OFR2 gives Pd3FePt4 intermetallic [P4/mmm] a total magnetic moment per atom of 0.49 μB per atom.

CHGNet 0.3.0+D3(BJ) (machine-learned potential) predicts that scandium yttrium gallium nitride (Sc3Y2Ga2N7) [R3m] (under an applied pressure of 3 GPa) has a V/N of 11.5 Å³/atom.

r2SCAN gives scandium silver selenide (ScAgSe2) [P-3m1] a V/N of 21.8 Å³/atom.

OFR2 predicts that CsCrS2O8 [P-3] has a largest local magnetic moment (spin contribution) of 2.785 Bohr magnetons.

PBEsol predicts that magnesium antimonate (MgSb2O6) [P-421m] (remark: doubtful: the gap is so narrow that the bands may be inverted) has a directionally averaged hole effective mass (harmonic mean) of 4.544 mₑ.

WC gives Ta4Pd intermetallic [I4/m] (under an applied pressure of 10 GPa) a density of states N(E) averaged over approximately EF ± 0.2 eV of 0.871 states/eV per atom.

PBEsol predicts that ordered In0.25Al0.75N [Pm] (biaxially strained by +3% in the (001) plane) has a first-shell Al bond distance (max.) of 1.986 angstrom and a lattice strain perpendicular to the (001) planes of -2.004 %.

LAK predicts that Y3PtLi2 [P-3m1] has a calculated band gap of 0.00 eV.

r2SCAN+D3(BJ) gives NbSn2Se2S4 [C2/m] a density of states N(E) averaged over approximately EF ± 0.2 eV of 0.230 states/eV per atom.

LDA predicts that ordered Mg0.75Hg0.25Se0.5Te0.5 [Amm2] has an electron effective mass of 0.09 mₑ.

HSE06 gives copper(I) cyanide (CuCN) [P6mm] ((11-20) biaxial strain, ε∥ = +2.4%, ε⊥ = 0) a calculated min. direct gap of 3.671 eV and a directionally averaged hole effective mass (harmonic mean) of 2.216 mₑ.

r2SCAN gives calcium potassium selenide (CaK2Se2) [P-3m1] (biaxially strained by -0.8% in the (10-10) plane) a strain-induced change in total energy of 0.534 meV per atom and a ⟨σ∥⟩ (tension positive) of -0.297 GPa.

PBEsol+D3(BJ) predicts that ordered Cs0.5K2.5P [P3m1] (remark: doubtful: the gap is so narrow that the bands may be inverted) has an electron effective mass of 0.17 mₑ.

SevenNet-0 (machine-learned potential) predicts that ZnSnO3 [Amm2] has an isotropic shear modulus μ (Hill approximation) of 23.55 GPa, a polycrystalline Young's modulus (Hill) of 64.26 GPa, a Poisson's ratio from the Hill-averaged bulk and shear moduli of 0.364, a polycrystalline longitudinal elastic wave velocity vl of 4.980 km/s, a shear sound speed (polycrystalline) of 2.300 km/s and an elastic-constant Debye temperature TD of 298.2 K.

PBEsol gives ordered Cd0.25Mg0.75S0.5Te0.5 [R3m] a calculated min. direct gap of 0.723 eV.

r2SCAN predicts that copper thallium selenide (CuTlSe2) [P-4m2] (at the lattice parameters of CuTlS2) has a mean nearest-neighbor separation of 2.374 angstrom and an average of the 4 shortest interatomic distances from the Se site of 2.446 angstrom.

LDA gives Ni2SiS4 [Fd-3m] a density of states N(E) averaged over approximately EF ± 0.4 eV of 0.712 states/eV per atom.

PET-OMat-S (machine-learned potential) predicts that Nb6MnTl intermetallic [Pm-3] has a V/N of 17.9 Å³/atom.

In experiments on GaPO4 (P3121) at ambient pressure, the volume is 12.74 Å³/atom (293 K, diffraction). PBEsol gives gallium phosphate (GaPO4) [I41/a] (under an applied pressure of 6 GPa) a V/N of 10.1 Å³/atom.

PET-OMat-S (machine-learned potential) gives Nb8Co3Cu [C222] a lowest zone-centre optic mode frequency (negative when imaginary) of 84.68 cm⁻¹.

r2SCAN predicts that AuSbO2 [P63/mmc] has a V/N of 17.2 Å³/atom.

PBEsol gives VMnFeMg intermetallic [F-43m] (remark: doubtful) a V/N of 12.5 Å³/atom.

MACE-MPA-0 (machine-learned potential) predicts that Ni3Cd4 intermetallic [R-3m] has a V/N of 18.9 Å³/atom.

r2SCAN predicts that CoNiCu6 intermetallic [Cmmm] has a total magnetic moment per atom of 0.24 μB per atom.